Computed values

| Crystal | Space group | Case | Theory | Remark | Result | lab value |
|---|---|---|---|---|---|---|
| lanthanum nickel silicide LaNiSi | I4_1md | - | GGA-PBE | - | volume 20.5 Å³ per atom | - |
| yttrium iron boride YFe2B2 | I4/mmm | - | GGA-PBE | - | volume 12.3 Å³ per atom | - |
| Ba2BiNbO6 | P4/mmm | - | vdW-DF-C09 | doubtful: it includes the strain energy of another functional's geometry | heat of formation -2.64 eV atom⁻¹ | - |
| InAuSb2 | P-4m2 | - | GGA-PBEsol | without LO-TO splitting | top zone-centre optical mode 165 cm⁻¹ | - |
| GeZr2O6 | C222 | - | HSEsol | - | theoretical band gap E_g 6.08 eV | - |
| B2 MgAu | Pm-3m | - | AM05 | - | density of states N(E) averaged over approximately E_F ± 0.2 eV 0.269 states/eV per atom; average v_F 13.33 10⁵ m/s | - |
| GaAlNP | P3m1 | - | PET-OMAD-S+D3(BJ) (machine-learned potential) | - | heat of formation -0.55 eV atom⁻¹ | - |
| Si2N2O | Cmc2_1 | uniaxially strained by -1.2% along [010] | r²SCAN | - | theoretical band gap E_g 5.47 eV | - |
| SiGeO4 | Pnc2 | - | GGA-PBEsol | - | heat of formation -2.21 eV atom⁻¹ | - |
| WSnS4 | Imma | -3% biaxial strain in the (001) plane | GGA-PBEsol | - | density of states N(E) averaged over approximately E_F ± 0.4 eV 0.399 states/eV per atom; total energy per atom referenced to zero strain 10.96 meV/atom; direction-averaged in-plane stress σ_ip (positive for tension) -2.606 GPa | - |
| nickel boride NiB | Cmcm | - | r2SCAN+rVV10 | - | volume 7.8 Å³ per atom | volume = 8.02 Å³/atom (diffraction) |
| CoCu2 intermetallic | Fm-3m | - | WC | - | net magnetic moment μ 0.52 Bohr magnetons per atom | - |
| hafnium oxide HfO2 | Pbcn | - | GGA-PBE | doubtful | directional harmonic mean hole mass ⟨1/m_h*⟩⁻¹ 2.700 m0 | - |
| BiTeI | P6_3mc | - | r2SCAN+D3(BJ) | - | heat of formation -0.53 eV atom⁻¹ | BiTeI (P3m1): formation enthalpy = -82.58 kJ/mol (298 K, EMF data of Aliev and Babanly 2008) |
| Pd | Fm-3m | - | GGA-PBEsol | - | density of states N(E) averaged over approximately E_F ± 0.2 eV 2.136 states/eV per atom; average v_F 2.930 10⁵ m/s; Voigt–Reuss–Hill shear modulus 52.75 GPa; VRH Young's modulus 145.9 GPa; elastic tensor component C11 246.6 GPa; elastic tensor component C12 187.1 GPa | shear modulus = 43.6 GPa (fcc, 298 K, annealed), Young's modulus = 124 GPa (fcc), C11 = 234.1 GPa (0 K, low-temperature limit), C12 = 176 GPa (cubic, single crystal) |
| Sb2Ge2S5 | - | two-dimensional structure | vdW-DF | - | theoretical smallest valence-to-conduction band gap at the same k-point 0.868 eV | - |
| delta-Ni5Ga3 | - | uniaxially strained by +1% along [100] | PET-OMat-S (machine-learned potential) | - | total energy per atom referenced to zero strain 0.336 meV/atom; tension-positive uniaxial stress 0.902 GPa | - |
| tungsten molybdenum oxide W3MoO12 | P4 | (100) plane strained biaxially by -2% | GGA-PBEsol | - | volume 13.0 Å³ per atom | - |
| TaNbRu5Rh intermetallic | Pmm2 | - | GGA-PBE | - | volume 14.7 Å³ per atom | - |
| rhombohedral BiFeO3 | R3c | +1.2% biaxial strain in the (0001) plane | GGA-PBEsol | doubtful | electron band mass 4.21 m0 | - |
| rock-salt BaO | - | - | TPSS | - | directional harmonic mean hole mass ⟨1/m_h*⟩⁻¹ 1.031 m0 | - |
| zirconium tungsten molybdenum nitride ZrW2MoN4 | P2/m | - | GGA-PBEsol | - | heat of formation -0.76 eV atom⁻¹ | - |
| SnReS3Se | P3m1 | at 1 GPa | DFT-LDA | - | net magnetic moment μ 0.14 Bohr magnetons per atom | - |
| LiPtAuGa intermetallic | F-43m | - | WC | - | theoretical band gap E_g 0.00 eV | - |